DFT results

YTl2BiSeS3 in #6 was studied in DFT-LDA (remark: doubtful: it includes the strain energy of another functional's geometry), where its E_form equals -0.96 eV atom⁻¹. Cs2AlVTe4 in #5 was studied in r2SCAN+rVV10, where its E_form equals -0.91 eV atom⁻¹. Nb4ZnC2S in P-6m2 was studied in HSE06 hybrid DFT, where its E_form equals -0.74 eV atom⁻¹. Within rev-vdW-DF2, Sn3S2Se2Te2 in P3m1 is found to have an E_form of -0.26 eV atom⁻¹. Ti2WSi2 in P4/mbm was studied in r2SCAN meta-GGA, where its E_form equals -0.71 eV atom⁻¹. La2Pd4Pt3AuAg2 in #6 was studied in DFT (PBEsol), where its E_form equals -0.60 eV atom⁻¹. Within HSE06 hybrid DFT, ZrPd in #129 is found to have an E_form of -0.72 eV atom⁻¹. Measurements on ZrPd (Cm) find a formation enthalpy of -122.6 kJ/mol (high-temperature mixing calorimetry at 1400 K). Within DFT-LDA, gallium(II) selenide in #225 is found to have an E_form of -0.39 eV atom⁻¹. Experimentally, GaSe (phase not stated) has a formation enthalpy of -0.7587 eV/atom (298 K).